Computed values

BeMg3S2Se2 (R3m), -2.25% biaxial strain in the (10-10) plane, other dimensions held; M05; theoretical band gap 5.01 eV
monoclinic K1 Rb1 Te5 (Cm, No. 8); r2SCAN; theoretical band gap 0.49 eV
orthorhombic Mo1 Ni4 V1 (Pmmn, No. 59); HSE06; theoretical band gap 0.00 eV
monoclinic C₈H₂₀Cl₄Se₂Sn (P2₁/c, No. 14), under 2 GPa pressure; HSE06+D3(BJ); theoretical band gap 3.73 eV
monoclinic Au1 Ge1 In1 S2 Se2 (C2, No. 5), -0.8% uniaxial deformation along [100]; LDA; theoretical band gap 0.75 eV
MgS (P63mc); PBE0; theoretical band gap 5.28 eV
ScMnC2 (P4/nmm); HSE06; theoretical band gap 0.00 eV
orthorhombic OsB₂ (Pmmn, No. 59); optPBE-vdW; theoretical band gap 0.00 eV; vs experiment: band gap = 0 eV (a metal, no gap)